PBEsol+U run on BaPbTi2O6 in Amm2, orthorhombic, at 3 GPa (remark: doubtful) finished: orientationally averaged effective hole mass (harmonic average) = 0.882 mₑ
PET-MAD-S 1.6 (machine-learned potential) run on Cd4Se3Te in Pmm2, orthorhombic, constrained to the Hg4Se3Te lattice finished: B0 = 39 GPa
PET-MAD-S 1.6 (machine-learned potential) run on In3GaAs4 in Pmmm, orthorhombic, at 3 GPa (remark: doubtful: it relaxed to a cell whose proportions differ from the given one's by over 8%) finished: average volume per atom = 21 Å³/atom
PBEsol+D3(BJ) run on NaSH in P21/m, monoclinic finished: average volume per atom = 16 Å³/atom
DFT-PBE run on HfZrSi2O8 in I-4m2, +0.5% biaxial strain in the (110) plane finished: theoretical VBM–CBM gap = 4.6 eV
PET-OMat-S (machine-learned potential) run on TiVSi4 in Amm2, orthorhombic, +2.4% (010) biaxial strain, out-of-plane dimension fixed finished: E_strain = 14.21 meV per atom, mean in-plane stress σ∥ (positive = tensile) = 6.652 GPa
DFT-PBE run on BaZrO2I2 in P4mm, on the lattice of SrZrO2I2 (remark: doubtful) finished: orientationally averaged effective hole mass (harmonic average) = 0.670 mₑ
DFT (LDA) run on InGaSe2 in R3m, +2% biaxial strain in the (0001) plane, other dimensions held finished: E_strain = 6.724 meV per atom, mean in-plane stress σ∥ (positive = tensile) = 1.986 GPa
PET-OMAD-S (machine-learned potential) run on Pb3Si3C2 in P3m1, trigonal (remark: without LO-TO splitting) finished: highest-frequency Γ mode without LO–TO splitting = 554 cm⁻¹
PBE+D3(BJ) run on CdI2-type SnSe2, at 2 GPa finished: lowest ω_opt(Γ) (< 0 if imaginary) = 134.5 cm⁻¹
EAM (force field) run on Co2NiCu2 in R3m, rhombohedral finished: elastic constant C44 = 53.55 GPa
SevenNet-l3i5 (machine-learned potential) run on RuPtCu2Al8 in C2 finished: lowest ω_opt(Γ) (< 0 if imaginary) = 62.59 cm⁻¹
SevenNet-l3i5 (machine-learned potential) run on rock-salt SnSb in Fm-3m, +2.4% biaxial strain in the (001) plane finished: average volume per atom = 31 Å³/atom; vs experimental value: unstrained SnSb (Fm-3m): volume = 28.79 Å³/atom (diffraction)
DFT-PBEsol run on cubic TlI in Pm-3m, cubic finished: average electronic part of the relative permittivity = 7.703, n_avg (long-wavelength limit, mean over directions) = 2.776, refractive index difference ne − no = 0.000; vs experimental value: refractive index = 2.78 (CsCl type, at 589 nm, approximate); TlI (Cmcm): electronic permittivity = 7.7 (square of refractive index, labelled sodium D line)
DFT-PBEsol run on In2Ga3AsN4 in P1, triclinic, +2.4% strain along the [001] axis, no transverse cell relaxation finished: mean nearest-neighbor separation = 2.063 Å, smallest first-neighbour distance of arsenic = 2.385 Å, longest As–X distance (X = first-shell neighbor) = 2.529 Å
LAK run on Sn2HfTiO6 in Amm2, orthorhombic finished: orientationally averaged effective hole mass (harmonic average) = 0.520 mₑ